{"compound": "Mo1 V6(1 0 0) surface", "space_group": "C2/m, #12", "system": "t_film = 17.8 Å", "method": "DFT (PBEsol)", "surface energy per unit area [J/m2]": 3.11}
{"compound": "Hf1 Mg3 Sc4", "space_group": "P4/mmm, #123", "method": "DFT (PBEsol)", "remark": "without LO-TO splitting", "maximum zone-center phonon frequency (no LO-TO splitting) [1/cm]": 260}
{"compound": "As1 B2 In1 P2(112̄0) surface", "space_group": "P3m1, #156", "system": "t_film = 3.5 Å", "method": "HSE06 hybrid DFT", "IP [eV]": 5.93}
{"compound": "Ir1 Pd3 Sc4", "space_group": "P4/mmm, #123", "system": "substitutional lithium on the palladium site (14-fold site), 1 out of 12", "method": "r2SCAN+rVV10+SOC", "remark": "doubtful: it includes the strain energy of another functional's geometry", "energy of substitution [eV]": 1.87}
{"compound": "InSnSb", "space_group": "P3m1", "system": "Zn substituting for In, 1 in 9", "method": "HSE06 hybrid DFT", "remark": "doubtful: it includes the strain energy of another functional's geometry", "energy of substitution [eV]": 0.30}
{"compound": "Li6AsSb", "space_group": "P-6m2", "system": "(11-20) surface, 6.7 Å film", "method": "HSE06 hybrid DFT", "electron affinity (EA) [eV]": 3.01}
{"compound": "In1 Sc1 Te3", "space_group": "Cmc2₁, #36", "method": "HSE06 hybrid DFT", "calculated bandgap energy [eV]": 1.16}
{"compound": "Na2 Pd1 Se2", "space_group": "Cmc2₁, #36", "method": "HISS", "calculated bandgap energy [eV]": 1.97}
{"compound": "Mg4 Sr3 Y1", "space_group": "P4/mmm, #123", "system": "neutral yttrium vacancy, calculated in a cell of 32 atoms", "method": "r2SCAN meta-GGA", "DOS within ~0.4 eV of E_F [states/eV per atom]": 0.878}
{"compound": "Ca6 In1 O8", "space_group": "Fm3̄m, #225", "system": "neutral calcium vacancy, calculated in a cell of 30 atoms", "method": "HSE06 hybrid DFT", "DOS within ~0.4 eV of E_F [states/eV per atom]": 0.495}
{"compound": "Li1 S2 Sb1", "space_group": "R3̄, #148", "system": "neutral sulfur vacancy (5-fold site), calculated in a cell of 48 atoms", "method": "r2SCAN meta-GGA", "mean outward displacement of first-shell atoms from the defect site [Å]": 0.053, "maximum atomic displacement in the host lattice [Å]": 0.475}
{"compound": "Ag1 Ca1 Ge2(1 1 0) surface", "space_group": "Pnma, #62", "system": "t_film = 9.2 Å", "method": "DFT (PBEsol)", "work function φ [eV]": 4.05}
{"compound": "tungsten monoboride (WB)", "system": "thin film exposing the (100) face, ~10 Å thick, outermost W replaced by V", "method": "DFT (PBEsol)", "work function φ [eV]": 4.30}
{"compound": "alpha-iron disilicide(0 0 1) surface", "system": "t_film = 5.1 Å", "method": "HSE06 hybrid DFT", "DOS within ~0.2 eV of E_F [states/eV per atom]": 0.366}
{"compound": "Nb8Ru", "space_group": "I4/mmm", "method": "r2SCAN meta-GGA", "ΔE_f [eV/atom]": -0.13}
{"compound": "α-TiPd(1 0 0) surface", "system": "t_film = 6.8 Å", "method": "DFT (PBEsol)", "work function φ [eV]": 4.24}
{"compound": "Mo1 S2 Se2 Ta1", "space_group": "Pmc2₁, #26", "system": "2D slab, layer count 4", "method": "r2SCAN+rVV10", "remark": "doubtful", "work function φ [eV]": 5.92}
{"compound": "Ag8 In2 Mg1(1 1 0) surface", "space_group": "C2/m, #12", "system": "t_film = 8.1 Å", "method": "MS-PBEl", "calculated bandgap energy [eV]": 0.00}
{"compound": "Pt1 Y2 Zn3", "space_group": "Pmm2, #25", "system": "substitutional indium on the zinc site (next to 2 Pt and 1 Zn), 1 out of 24", "method": "r2SCAN meta-GGA", "DOS within ~0.4 eV of E_F [states/eV per atom]": 0.589}
{"compound": "In1 Mn8", "space_group": "I4/mmm, #139", "method": "vdW-DF-cx", "DOS within ~0.4 eV of E_F [states/eV per atom]": 1.250}
{"compound": "Ga1 Ni5 Se2", "space_group": "I4/mmm, #139", "system": "2D slab, 1-layer slab", "method": "optB86b-vdW", "DOS within ~0.2 eV of E_F [states/eV per atom]": 0.486}
{"compound": "I6 Mg2 Mn1", "space_group": "P3̄1m, #162", "system": "2D slab, layer count 2", "method": "r2SCAN+rVV10", "magnetization M [μ_B/atom]": 0.56}
{"compound": "SrMgAu", "space_group": "Pnma", "system": "(010) surface, 4.5 Å film", "method": "r2SCAN meta-GGA", "DOS within ~0.2 eV of E_F [states/eV per atom]": 0.587}
{"compound": "Mo3Al8", "space_group": "C2/m", "system": "Sb substituting for Mo (11-fold site), 1 in 9", "method": "v2-sregTM", "DOS within ~0.4 eV of E_F [states/eV per atom]": 0.308}
{"compound": "Ba3 Ge2 In2(1 0 0) surface", "space_group": "Immm, #71", "system": "t_film = 6.7 Å", "method": "HSE06 hybrid DFT", "calculated bandgap energy [eV]": 0.00}
{"compound": "Ca1 Ge1 P1 Rh2", "space_group": "I4mm, #107", "system": "neutral calcium vacancy, 25-atom cell, chemical potentials of the pure elements", "method": "DFT (PBEsol)", "defect formation enthalpy ΔH_f [eV]": 2.90}
{"compound": "In2Al3GaAs4Sb2", "space_group": "P1", "method": "PET-OMAD-S (machine-learned potential)", "compression modulus [GPa]": 56}
{"compound": "Bi1 Br6 Cs1 Ge1", "space_group": "P312, #149", "system": "substitutional antimony on the bismuth site, 16.7% Sb-doped", "method": "HSE06 hybrid DFT", "calculated maximum gap around the Fermi energy [eV]": 3.470, "calculated E_gap (HOMO-LUMO) [eV]": 3.470}
{"compound": "In8 S1 Se3 Te4", "space_group": "P3m1, #156", "method": "r2SCAN+D3(BJ)", "a [Å]": 4.162, "length of lattice vector c [Å]": 34.35}
{"compound": "CuAu-ordered copper indium sulfide", "space_group": "P4̄m2, #115", "experiment": "CuInS2 (I-42d): bulk modulus = 75 GPa", "method": "MACE-MPA-0 (machine-learned potential)", "compression modulus [GPa]": 62}
{"compound": "La4RhGa3", "space_group": "Pmm2", "system": "Zr substituting for La (next to 7 Ga), 1 in 16", "method": "DFT (PBEsol)", "DOS within ~0.4 eV of E_F [states/eV per atom]": 0.945}
{"compound": "Ge5 Si1 Ta10", "space_group": "F222, #22", "system": "substitutional vanadium on the tantalum site (4-fold site), 1 out of 20", "method": "r2SCAN meta-GGA", "DOS within ~0.4 eV of E_F [states/eV per atom]": 0.377}